Calculated properties

crystal	symmetry	case	functional	remark	result	measured
L10 PtFe	P4/mmm	at 3 GPa	r2SCAN	-	DOS within ~0.4 eV of EF 0.685 states/eV per atom; largest atomic spin magnetic moment 3.230 μB	PtFe (P4/mmm): ordered moment 2.8 μB (for Fe, by neutron diffraction, on a bulk sample)
hcp In	P63/mmc	-	r2SCAN	-	DOS within ~0.4 eV of EF 0.466 states/eV per atom	-
ZrTa₂Nb₃N₆	C2/m	pressure: 12 GPa	r2SCAN	-	DOS within ~0.4 eV of EF 0.398 states/eV per atom	-
HfNiSi₂	Pmm2	pressure: 20 GPa	PBE	-	DOS within ~0.4 eV of EF 0.385 states/eV per atom	-
Mn3SnN	R-3m	-	PBE	-	DOS within ~0.4 eV of EF 0.678 states/eV per atom; largest atomic spin magnetic moment 2.637 μB	Mn3SnN (T1 tetragonal (c/a > 1)): ordered moment 3.5 μB (for Mn, Mn(III) site, approximate, preliminary data, neutron diffraction)
ordered Hf₀.₂Ti₀.₈Se₂	P3̄m1	(0001) plane strained biaxially by -1.5%	PBE+D3(BJ)	-	DOS within ~0.4 eV of EF 0.305 states/eV per atom; elastic strain energy 4.459 meV atom⁻¹; ⟨σ∥⟩ (tension positive) -2.067 GPa	-
Chevrel-phase Mo₆SnS₈	-	+0.8% [0001] uniaxial strain	LDA	doubtful	DOS within ~0.4 eV of EF 0.468 states/eV per atom	-
TaW2MoSe8	Pmm2	+1% biaxial strain in the (010) plane	GFN1-xTB (tight binding)	-	DOS within ~0.4 eV of EF 0.285 states/eV per atom; elastic strain energy 2.136 meV atom⁻¹; ⟨σ∥⟩ (tension positive) 1.784 GPa	-
HfMn₃Fe₃Ge₆	P2	-	PBEsol	-	DOS within ~0.4 eV of EF 0.688 states/eV per atom; spin polarization near EF -25.83 %; largest atomic spin magnetic moment 1.826 μB	-
TiMo₂ReTe₈	P6̄m2	-	rev-vdW-DF2	-	DOS within ~0.4 eV of EF 0.424 states/eV per atom	-
ScAl₆C₂Te₂	Pm	-	PBEsol	-	DOS within ~0.4 eV of EF 0.304 states/eV per atom	-
Ru₅Cu₂Al₇	P4/mmm	(001) plane strained biaxially by +0.8%	r2SCAN	doubtful: the average over energy may be far from the value at the Fermi level itself, and can even change the other way	DOS within ~0.4 eV of EF 0.440 states/eV per atom	-
TaTi₇Si₈	Pmmm	-	PBE	-	DOS within ~0.4 eV of EF 0.604 states/eV per atom	-
RuCo₂NiSi₈	C2/m	pressure: 9 GPa	LDA	-	DOS within ~0.4 eV of EF 0.341 states/eV per atom	-
Fe (elemental iron)	I4/mmm	-3.6% (110) biaxial strain, out-of-plane dimension fixed	PBEsol	-	DOS within ~0.4 eV of EF 1.351 states/eV per atom; largest atomic spin magnetic moment 0.883 μB; elastic strain energy 47.38 meV atom⁻¹; ⟨σ∥⟩ (tension positive) -21.75 GPa	unstrained Fe (γ (fcc)): ordered moment 0.7 μB (for Fe, precipitates in fcc copper, 1.5-4.6 K, neutron diffraction)
TeSeMoO₉	Amm2	-	PBEsol	doubtful	DOS within ~0.4 eV of EF 0.287 states/eV per atom	-